Computed values

Mn2Hf3Si4 [C2/m], +1.5% biaxial strain in the (001) plane by r2SCAN => volume 15 Å³ per atom
AsB3Ga2N4 [Imm2, orthorhombic] by r2SCAN+D3(BJ) => volume 10 Å³ per atom
Sr12Ag2AlIn [Cmmm] by PBEsol => volume 41 Å³ per atom
Ca4GeNi4Si3 [R3, rhombohedral], under biaxial strain of +3% in the (0001) plane by HISS => volume 20 Å³ per atom
As3H4MnNS6 [R3, rhombohedral] by PBEsol => volume 17 Å³ per atom; vs measured: volume 17.63 Å³/atom (93 K, diffraction)
CaGaSn [P63/mmc, hexagonal] by r2SCAN => volume 26 Å³ per atom
Al2CoPd6 [Fmmm, orthorhombic] by HSE06 (remark: not the ground state) => volume 14 Å³ per atom
TlSe-type In0.5Ga0.5Te, under biaxial strain of -3% in the (100) plane by SOGGA => volume 27 Å³ per atom
Nb5Rh [C2/m, monoclinic] by r2SCAN => volume 17 Å³ per atom
Rb2ZnHgF6 [Fm-3m] by PBEsol => volume 16 Å³ per atom
Hf3PtSe8 [P1, triclinic], P1 atomic arrangement by PET-OMAD-S+D3(BJ) (machine-learned potential) => volume 22 Å³ per atom
quadruple perovskite Bi2CdCl12Cs4 by PBEsol => volume 32 Å³ per atom